Calculated properties

Q: What does PBEsol give for Mo3P in Pm-3n?
A: The calculated energy gap is 0.00 eV.
When Mo3P (I-42m) is measured, the band gap is 0 eV (a metal, no gap).

Task: estimate the HSE06 result for strontium hafnium oxide in C2/m, #12.
Answer: calculated energy gap 5.26 eV
Experimentally, SrHfO3 (cubic perovskite, Pm-3m) has a band gap of 6.1 eV.

Q: What does HSE06 give for AlIrHfCa in F-43m, #216?
A: The calculated energy gap is 1.66 eV.

Task: estimate the r2SCAN result for IrKSe2 in P-3m1, #164.
Answer: calculated energy gap 1.29 eV

Task: estimate the HSE06 result for NbZnLaCaO6 in P1, #1.
Answer: calculated energy gap 4.99 eV

Task: estimate the HSE06 result for Cd3S2Te in I-4m2.
Answer: calculated energy gap 1.42 eV

Q: What does TASK give for Cd4SeSPo2 in I-4?
A: The calculated energy gap is 1.09 eV.

Task: estimate the HSE06 result for CaBa in R-3m, #166.
Answer: calculated energy gap 0.00 eV

Q: What does BLYP give for V2CGe in P63/mmc, #194?
A: The calculated energy gap is 0.00 eV.
In the lab, it shows a band gap of 0 eV (MAX phase, a metal, no gap).

Q: What does HSE06 give for NbTa2ZrB4 in Pmm2, #25?
A: The calculated energy gap is 0.00 eV.

Task: estimate the HSE12s result for W2IrPt in I4/mmm.
Answer: calculated energy gap 0.00 eV

Q: What does DD-r²SCANH give for CN2OS2 in P212121, #19 (at p = 2 GPa)?
A: The calculated energy gap is 4.27 eV.